First-principles data

NiSi₂ (Fm3̄m, No. 225) (ε_biax = +1% in the (111) plane) was studied in DFT-PBE, where its lattice constant a equals 5.465 Å, its density equals 4.676 g/cm³, its mean distance to the nearest neighbour equals 2.352 Å, its shortest distance from Ni to its first shell of neighbours equals 2.352 Å, its longest distance from Ni to its first shell of neighbours equals 2.371 Å and its strain normal to the (111) plane equals -0.839 %. Experimentally, unstrained NiSi2 (Fm-3m) has a density of 4.83 g/cm³. Experimentally, unstrained NiSi2 (fluorite, Fm-3m) has a = 5.39 Å.

Within DFT-PBE, AgMo₂KC₂ (P6̄m2, No. 187) (under uniaxial strain of +1.5% in the [0001] direction) is found to have a lattice constant a of 3.148 Å, a lattice constant c of 11.12 Å, a density of 6.313 g/cm³, a mean distance to the nearest neighbour of 2.331 Å, a shortest distance from K to its first shell of neighbours of 2.928 Å and a longest distance from K to its first shell of neighbours of 3.148 Å.

Ti2NbTa2C5 (R3m) (-1% uniaxial strain along [1-100]) was studied in DFT-PBEsol, where its lattice constant a equals 3.086 Å, its lattice constant c equals 38.06 Å, its density equals 9.634 g/cm³, its mean distance to the nearest neighbour equals 2.179 Å, its shortest distance from C to its first shell of neighbours equals 2.153 Å and its longest distance from C to its first shell of neighbours equals 2.218 Å.

Ni₇PdSi₈ (Cm, No. 8) (ε_biax = -3% in the (001) plane) was studied in DFT-PBEsol, where its lattice constant a equals 10.05 Å, its lattice constant b equals 6.505 Å, its lattice constant c equals 7.668 Å, its density equals 6.492 g/cm³, its mean distance to the nearest neighbour equals 2.264 Å and its shortest distance from Ni to its first shell of neighbours equals 2.231 Å.

Within DFT-PBEsol, Y4Sc3InN8 (P2/m) (-1% uniaxial strain along [001]) is found to have a lattice constant a of 5.739 Å, a lattice constant b of 3.332 Å, a lattice constant c of 10.88 Å, a density of 5.800 g/cm³, a mean distance to the nearest neighbour of 2.308 Å and a shortest distance from N to its first shell of neighbours of 2.267 Å.

La5Pb3 (P63/mcm) was studied in DFT-r2SCAN, where its lattice constant a equals 9.584 Å, its lattice constant c equals 7.135 Å, its density equals 7.700 g/cm³ and its mean distance to the nearest neighbour equals 3.329 Å.

Within DFT-PBEsol, an atomically thin sheet of GeBi₂Te₄ is found to have a lattice constant a of 4.260 Å, a mean distance to the nearest neighbour of 2.998 Å and a height between the outermost atoms of 11.11 Å.

Within DFT-PBEsol, alpha-SnCsBr₃ (ε_biax = +2.4% in the (111) plane) is found to have a lattice constant a of 5.788 Å, a density of 4.215 g/cm³, a mean distance to the nearest neighbour of 3.119 Å, a shortest distance from Br to its first shell of neighbours of 2.894 Å, a longest distance from Br to its first shell of neighbours of 2.894 Å and a strain normal to the (111) plane of -3.041 %. Measurements on unstrained SnCsBr3 (cubic perovskite, Pm-3m) find a = 5.803 Å (300 K, powder XRD).

Within DFT-PBEsol, Al₂NP (P3m1, No. 156) is found to have a lattice constant a of 3.457 Å, a lattice constant c of 5.775 Å, a density of 2.749 g/cm³, a mean distance to the nearest neighbour of 2.025 Å, a shortest distance from N to its first shell of neighbours of 1.898 Å and a longest distance from N to its first shell of neighbours of 2.051 Å.

Within DFT-PBEsol, Fe3Co2 (Fmmm) (+1.5% biaxial strain in the (001) plane) is found to have a lattice constant a of 2.825 Å, a lattice constant b of 4.004 Å, a lattice constant c of 19.55 Å, a density of 8.568 g/cm³, a mean distance to the nearest neighbour of 2.404 Å and a shortest distance from Co to its first shell of neighbours of 2.398 Å.

Within DFT-PBEsol, Ni₂Co₂GeSi₃ (Pm, No. 6) (ε_biax = -3% in the (100) plane) is found to have a lattice constant a of 5.389 Å, a lattice constant b of 3.060 Å, a lattice constant c of 5.614 Å, a density of 7.034 g/cm³, a mean distance to the nearest neighbour of 2.262 Å and a shortest distance from Si to its first shell of neighbours of 2.233 Å.

ReSb₄ (P1̄, No. 2) (ε_biax = -0.5% in the (100) plane) was studied in DFT-PBEsol, where its lattice constant a equals 6.354 Å, its lattice constant b equals 7.017 Å, its lattice constant c equals 7.064 Å, its density equals 8.647 g/cm³, its mean distance to the nearest neighbour equals 2.644 Å and its shortest distance from Re to its first shell of neighbours equals 2.622 Å.

Within DFT-PBEsol, InScYN₃ (P3m1, No. 156) (under uniaxial strain of -3% in the [0001] direction) is found to have a lattice constant a of 3.345 Å, a lattice constant c of 7.711 Å, a density of 6.460 g/cm³, a mean distance to the nearest neighbour of 2.296 Å, a shortest distance from Sc to its first shell of neighbours of 2.241 Å and a longest distance from Sc to its first shell of neighbours of 2.309 Å.

Within PBE+U, Ga₃Ag₈Gd₂Sr (C2/m, No. 12) is found to have a lattice constant a of 16.42 Å, a lattice constant b of 4.651 Å, a lattice constant c of 9.204 Å and a β of the conventional cell of 122.1 °.

P₂TeO₈ (Pnnm, No. 58) was studied in DFT-PBE, where its lattice constant a equals 7.040 Å, its lattice constant b equals 7.757 Å, its lattice constant c equals 5.206 Å, its density equals 3.710 g/cm³, its mean distance to the nearest neighbour equals 1.585 Å and its shortest distance from O to its first shell of neighbours equals 1.457 Å.

Within DFT-PBEsol, Pd3AuSn2 (P-3m1) (+1% uniaxial strain along [1-100]) is found to have a lattice constant a of 4.573 Å, a lattice constant c of 5.689 Å, a density of 12.25 g/cm³, a mean distance to the nearest neighbour of 2.720 Å, a shortest distance from Sn to its first shell of neighbours of 2.658 Å and a longest distance from Sn to its first shell of neighbours of 3.139 Å.

Within DFT-PBEsol, C15 ScAl2 (Fd-3m) is found to have a lattice constant a of 7.527 Å, a density of 3.081 g/cm³, a mean distance to the nearest neighbour of 2.814 Å, a shortest distance from Sc to its first shell of neighbours of 3.121 Å and a longest distance from Sc to its first shell of neighbours of 3.259 Å. As measured, it has a = 7.58 Å (powder XRD) and a density of 3.017 g/cm³ (X-ray density).

NbTaCSi (R3m, No. 160) was studied in DFT-r2SCAN, where its lattice constant a equals 3.170 Å, its lattice constant c equals 19.48 Å, its density equals 9.224 g/cm³ and its mean distance to the nearest neighbour equals 2.319 Å.

W₃TaO₈ (Pmmm, No. 47) was studied in DFT-PBE, where its lattice constant a equals 2.747 Å, its lattice constant b equals 7.062 Å, its lattice constant c equals 7.077 Å, its density equals 10.41 g/cm³, its mean distance to the nearest neighbour equals 1.998 Å and its shortest distance from W to its first shell of neighbours equals 1.982 Å.

Ni₈CoFe₃ (P2/m, No. 10) (under uniaxial strain of +1.5% in the [001] direction) was studied in DFT-PBE, where its lattice constant a equals 5.037 Å, its lattice constant b equals 3.496 Å, its lattice constant c equals 8.025 Å, its density equals 8.618 g/cm³, its mean distance to the nearest neighbour equals 2.492 Å and its shortest distance from Fe to its first shell of neighbours equals 2.483 Å.

Within DFT-PBE, Sn₃Hg₃Ni₄ (P2/m, No. 10) (ε_biax = +0.75% in the (001) plane) is found to have a lattice constant a of 5.418 Å, a lattice constant b of 4.483 Å, a lattice constant c of 7.656 Å, a density of 10.65 g/cm³, a mean distance to the nearest neighbour of 2.672 Å and a shortest distance from Ni to its first shell of neighbours of 2.655 Å.

Mn3Fe5 (Cmm2) (at 12 GPa) was studied in DFT-PBEsol, where its lattice constant a equals 2.727 Å, its lattice constant b equals 3.853 Å, its lattice constant c equals 15.59 Å, its density equals 9.006 g/cm³ and its mean distance to the nearest neighbour equals 2.355 Å.

hcp Fe was studied in DFT-PBE (remark: doubtful), where its lattice constant a equals 2.458 Å, its lattice constant c equals 3.885 Å, its density equals 9.121 g/cm³, its mean distance to the nearest neighbour equals 2.406 Å, its shortest distance from Fe to its first shell of neighbours equals 2.406 Å and its longest distance from Fe to its first shell of neighbours equals 2.458 Å. Experimentally, Fe (bc cubic, Im-3m) has a density of 7.86 g/cm³ (293 K).

A sheet of Mo2Se2STe was studied in DFT-PBEsol, where its lattice constant a equals 3.289 Å, its lattice constant b equals 5.681 Å, its mean distance to the nearest neighbour equals 2.484 Å and its height between the outermost atoms equals 3.512 Å.

SrYbMg4Bi4 (C2/m) was studied in DFT-PBEsol, where its lattice constant a equals 17.44 Å, its lattice constant b equals 4.754 Å, its lattice constant c equals 8.223 Å, its density equals 6.593 g/cm³, its mean distance to the nearest neighbour equals 2.984 Å and its β of the conventional cell equals 118.1 °.

Within DFT-PBE, W₆YP₄Cl₄ (P1̄, No. 2) is found to have a lattice constant a of 6.548 Å, a lattice constant b of 6.565 Å, a lattice constant c of 6.594 Å, a density of 8.573 g/cm³, a mean distance to the nearest neighbour of 2.487 Å and a shortest distance from W to its first shell of neighbours of 2.448 Å.

Within DFT-PBE, Al2SeS (Pmn21) (-0.5% uniaxial strain along [001]) is found to have a lattice constant a of 3.748 Å, a lattice constant b of 5.836 Å, a lattice constant c of 9.319 Å, a density of 2.688 g/cm³, a mean distance to the nearest neighbour of 2.354 Å and a shortest distance from Se to its first shell of neighbours of 2.435 Å.

Within DFT-PBEsol, Ti₂N₂S (Cmc2₁, No. 36) (external pressure of 2 GPa) is found to have a lattice constant a of 11.09 Å, a lattice constant b of 5.790 Å, a lattice constant c of 5.217 Å, a density of 3.090 g/cm³, a mean distance to the nearest neighbour of 1.960 Å and a shortest distance from N to its first shell of neighbours of 1.881 Å.

Within DFT-r2SCAN, VSeO₄ (P2₁/c, No. 14) (ferromagnetic) (remark: doubtful) is found to have a lattice constant a of 3.970 Å and a mean distance to the nearest neighbour of 1.680 Å. When VSeO4 (P21/c) is measured, a = 4.017, b = 9.788, c = 8.001 Å (on the paper's own axes).

Within DFT-PBE, beta-quartz SiO₂ (external pressure of 6 GPa) is found to have a lattice constant a of 5.041 Å, a lattice constant c of 5.566 Å, a density of 2.443 g/cm³ and a mean distance to the nearest neighbour of 1.617 Å. Experimentally, SiO2 (high quartz (hexagonal, called α in source), P6222) at ambient pressure has a density of 2.533 g/cm³ (high-temperature form). Experimentally, SiO2 (high-quartz, P6222) at ambient pressure has a = 5.038, c = 5.46 Å.

Within DFT-PBEsol, NiPdPt₂Si₄ (Pm, No. 6) (ε_biax = +2% in the (100) plane) is found to have a lattice constant a of 5.347 Å, a lattice constant b of 3.594 Å, a lattice constant c of 5.988 Å, a density of 9.632 g/cm³, a mean distance to the nearest neighbour of 2.384 Å and a shortest distance from Si to its first shell of neighbours of 2.352 Å.

α-SeBr (external pressure of 8 GPa) was studied in rev-vdW-DF2, where its lattice constant a equals 14.02 Å, its lattice constant b equals 5.650 Å, its density equals 5.891 g/cm³, its mean distance to the nearest neighbour equals 2.443 Å, its shortest distance from Br to its first shell of neighbours equals 2.500 Å and its longest distance from Br to its first shell of neighbours equals 2.500 Å. Experimentally, SeBr (Aea2) has a = 14.069, b = 6.744, c = 5.309 Å (diffraction, on the paper's own axes).